DFT results

DFT-PBEsol run on YScAl2N4 in R3m, -0.8% biaxial strain in the (10-10) plane finished: volume per atom = 10 Å^3/atom
DFT-PBEsol run on ordered Al0.6Ga0.4As in Imm2 finished: volume per atom = 23 Å^3/atom
PET-OMAD-S (machine-learned potential) run on Bi2Pd in I4/mmm finished: volume per atom = 24 Å^3/atom; vs measured: volume = 24.46 Å³/atom (diffraction)
CHGNet 0.3.0+D3(BJ) (machine-learned potential) run on SO2 in P21 finished: volume per atom = 17 Å^3/atom; vs measured: SO2 (Aea2): volume = 18.45 Å³/atom (143 K, diffraction)
DFT-PBEsol run on ordered AlP0.4As0.6 in C2 finished: volume per atom = 22 Å^3/atom
optB88-vdW run on MgSnSe2 in P-3m1 finished: volume per atom = 25 Å^3/atom
DFT-PBEsol run on K2HfTeO6 in Fm-3m, +2.4% uniaxial strain along [001] finished: volume per atom = 13 Å^3/atom
rigid-ion Morse (force field) run on ordered Mg0.5Zn0.5O in R3m, at 2.5 GPa finished: volume per atom = 12 Å^3/atom
PET-MAD-S 1.6 (machine-learned potential) run on Ca2Zn2Al in Immm finished: volume per atom = 23 Å^3/atom
r2SCAN-L run on Hf2InN in R-3m finished: volume per atom = 17 Å^3/atom
r2SCAN+rVV10 run on ordered PbS0.5Se0.5 in I41/amd finished: volume per atom = 28 Å^3/atom
DFT (LDA) run on CaWO4 in I41/a, +1.5% biaxial strain in the (001) plane finished: volume per atom = 12 Å^3/atom; vs measured: unstrained CaWO4 (I41/a): volume = 13.02 Å³/atom (298 K, diffraction)
DFT-PBEsol run on stannite Cu2ZnSnS4, -1.5% uniaxial strain along [100] finished: volume per atom = 19 Å^3/atom; vs measured: unstrained Cu2ZnSnS4 (I-4): volume = 20.02 Å³/atom (293 K, diffraction)
GAM run on TaIr2Au in Immm finished: volume per atom = 16 Å^3/atom
AM05 run on VNb2W3 in P4/mmm finished: volume per atom = 16 Å^3/atom
rVV10 run on RaGa2Br6 in R3 finished: volume per atom = 36 Å^3/atom